Computed values

| Formula | Symmetry | System | measured | Theory | Remark | Result |
|---|---|---|---|---|---|---|
| anatase-type zirconia | I4₁/amd | - | ZrO2 (P21/c): volume 11.72 Å³/atom (diffraction) | SevenNet-l3i5 (machine-learned potential) | - | atomic volume 14.9 Å3/atom |
| GaHgO₆Sn₂ | R3 | - | - | LDA | - | N(E) within ~0.2 eV of E_F 0.115 states/eV per atom |
| half-Heusler NbCoSb | F-43m | - | - | GGA-PBE | without LO-TO splitting | ω_max(Γ) 222 cm⁻¹ |
| MoN₂V | P4/mmm | - | - | LDA | doubtful: it includes the strain energy of another functional's geometry | enthalpy of formation -1.16 eV/atom |
| CdO₄SnZn | Pmc2₁ | at 16 GPa | - | PBE+D3 | - | computed bandgap 0.93 eV |
| ordered Sc₀.₂₅Al₀.₇₅BN₂ | Pm | - | - | HSEsol | - | computed bandgap 3.62 eV |
| magnesium aluminate | Imma | - | MgAl2O4 (Fd-3m): formation enthalpy -2299.1 kJ/mol, or -3.4041 eV/atom (298.15 K, oxide melt solution calorimetry) | vdW-DF | - | enthalpy of formation -3.11 eV/atom |
| ordered Sn₂.₂₅Ge₀.₇₅O₄ | C222 | - | - | PW91 | doubtful: it includes the strain energy of another functional's geometry | enthalpy of formation -1.50 eV/atom |
| sulfur | P3₂21 | - | S (octahedral (orthorhombic), Fddd): density 2.07 g/cm³ (273 K) | PBE+D3(BJ) | - | mass density 2.234 g/cm3; mean nearest-neighbour (NN) spacing 2.077 Å; lattice constant c 4.410 Å; average distance from the S site to its 2 nearest neighbors 2.077 Å |
| PtSe₂Te₂Ti | P3̄m1 | at 2 GPa | - | GGA-PBEsol | - | N(E) within ~0.2 eV of E_F 0.636 states/eV per atom; highest spin magnetic moment among all atomic sites 0.000 μB |
| ordered CdS₀.₅Te₀.₅ | P3m1 | +1.5% biaxial strain in the (0001) plane | - | PBE+D4 | - | lowest optical phonon frequency at Γ (imaginary shown as negative) 31.15 cm⁻¹ |
| C₃PbSi₃Sn | P3m1 | +1.6% biaxial strain in the (0001) plane | - | r²SCAN+rVV10 | - | out-of-plane strain normal to (0001) -0.199 % |
| NbSe₅Ta | Amm2 | at 1.5 GPa | - | GGA-PBEsol | - | a 4.934 Å; lattice parameter b 5.070 Å; lattice constant c 15.07 Å; mass density 5.888 g/cm3; mean nearest-neighbour (NN) spacing 2.478 Å; shortest center-to-vertex distance in the Se coordination polyhedron 2.444 Å |
| SSeSn | - | nanosheet | - | HSE06@PBE | - | computed bandgap 1.64 eV |
| FePd | P3̄m1 | - | FePd (alloy, Fm-3m): saturation moment per atom 1.685 μB (magnetic induction) | GGA-PBE | - | net magnetization 1.57 μB/atom |
| ordered Cd₀.₅Zn₀.₅Te | P3m1 | -2% uniaxial strain along [11-20] | - | GGA-PBE | - | a 4.515 Å; lattice constant c 7.483 Å; mass density 5.523 g/cm3; mean nearest-neighbour (NN) spacing 2.722 Å; shortest center-to-vertex distance in the Te coordination polyhedron 2.679 Å; maximum first-shell Te–neighbour separation r_max 2.853 Å |
| ordered Hg₀.₈Zn₀.₂Se | R3m | +1% biaxial strain in the (0001) plane, other dimensions held | - | GGA-PBEsol | - | computed bandgap 0.00 eV |
| ZrV3Si4 | Pm | - | - | PET-MAD-S 1.6 (machine-learned potential) | - | enthalpy of formation -0.51 eV/atom |
| MoSeTe | - | sheet, +1% biaxial strain in its plane | - | LAK | - | energy relative to the unstrained structure 2.477 meV atom⁻¹; mean in-plane 2D stress (positive = tensile) 1.125 N/m |
| BiS₆Sb₃ | - | nanosheet | - | AM05 | - | conduction band minimum below the vacuum level 5.05 eV |
| Cs₂FH | R3̄m | -1.2% uniaxial strain along [0001] | - | PET-OMAD-S+D3(BJ) (machine-learned potential) | - | atomic volume 26.6 Å3/atom |
| ordered Mg₀.₅Cd₀.₂₅Zn₀.₂₅O | P3m1 | - | - | GW (G0W0 from PBE) | - | computed bandgap 2.07 eV |
| Sb₃Th₅ | P6₃/mcm | - | - | r²SCAN | - | atomic volume 30.8 Å3/atom |
| Ca₂CuGe | Amm2 | - | - | GGA-PBEsol | - | mass density 3.749 g/cm3; mean nearest-neighbour (NN) spacing 2.679 Å; a 4.290 Å; lattice parameter b 4.460 Å; lattice constant c 10.02 Å; average distance from the Cu site to its 9 nearest neighbors 2.964 Å |
| AlBaPb | P6̄m2 | - | - | vdW-DF2 | - | atomic volume 37.8 Å3/atom |
| ordered Na₀.₅Li₀.₅Sn₂As₂ | P2/m | -1.6% biaxial strain in the (001) plane | - | SCAN | - | N(E) within ~0.2 eV of E_F 0.254 states/eV per atom |
| F₅MnRb | Pmc2₁ | - | - | r²SCAN | - | highest spin magnetic moment among all atomic sites 2.800 μB |
| P₃Sc₂Tl | P6̄m2 | at 5 GPa | - | GGA-PBEsol | - | atomic volume 18.9 Å3/atom |
| tetragonal calcium titanate | - | +2.25% uniaxial strain along [100] | unstrained CaTiO3 (I4/mcm): volume 11.76 Å³/atom (298 K, diffraction) | GGA-PBEsol | - | atomic volume 11.2 Å3/atom |
| Ag₆Cl₈Mg | Fm3̄m | - | - | GGA-PBEsol | doubtful | orientationally averaged electronic relative permittivity ε_r,∞ 4.708 |
| C₆Si₅Sn | P3m1 | - | - | GFN1-xTB (tight binding) | - | atomic volume 11.6 Å3/atom |
| Ga₂InN₃ | P6₃mc | - | - | SevenNet-l3i5 (machine-learned potential) | - | Voigt–Reuss–Hill shear modulus 71.78 GPa; E_Hill 185.7 GPa; C11 251.4 GPa; C12 111.2 GPa; C13 83.37 GPa; C33 293.4 GPa |